Calculated properties

## Ag2MgSiSe4 (I-42m, No. 121)
TM results
computed band gap: 0.99 eV

## InGaBAlP4 (Pm, No. 6), -2.4% uniaxial strain along [001]
TASK results
computed band gap: 1.15 eV

## BeO (F-43m, No. 216)
HSE results
computed band gap: 8.70 eV
measured: BeO (wurtzite, P63mc): band gap 10.6 eV

## Lu2O2Te (P-3m1, No. 164), -1% biaxial strain in the (10-10) plane
SCAN+rVV10 results
computed band gap: 0.50 eV

## KYS2 (P63/mmc)
DD-r2SCANH results
computed band gap: 4.04 eV
measured: KYS2 (R-3m): band gap 4.01 eV (doped, band edge in photoluminescence excitation)

## Cu2Ni3Ba (P6/mmm, No. 191)
HSE results
computed band gap: 0.00 eV

## HfCs2Br5I (I4mm, No. 107), -1% uniaxial strain along [110]
HSE results
computed band gap: 3.80 eV

## RaO2 (C2/m)
HSE results
computed band gap: 4.09 eV